1. ScZrBe2C2 (scandium zirconium beryllium carbide) [P-6m2]: DFT (r2SCAN) volume 10.3 Å^3/atom
2. AuAlTe2 (gold aluminum telluride) [I-42d]: DFT (r2SCAN) volume 30.0 Å^3/atom
3. KAgBi2S4 (potassium silver bismuth sulfide) [Cmc2_1]: DFT (r2SCAN) volume 26.8 Å^3/atom
4. Sn(NH3)F2 [Cm]: HSE06+D3 volume 13.0 Å^3/atom
5. Y4Ru2Te3 (yttrium ruthenium telluride) [C2/m]: DFT (r2SCAN) volume 26.8 Å^3/atom
6. AlAsO4 [I4_1md]: DFT (PBE) volume 9.3 Å^3/atom [measured: AlAsO4 (P3121): volume 13.68 Å³/atom (diffraction)]
7. ordered Sn0.25Ge0.25Si0.5 [I-42d]: DFT (r2SCAN) volume 24.1 Å^3/atom
8. Hf2TiSb (hafnium titanium antimonide) [I-42m]: DFT (r2SCAN) volume 21.0 Å^3/atom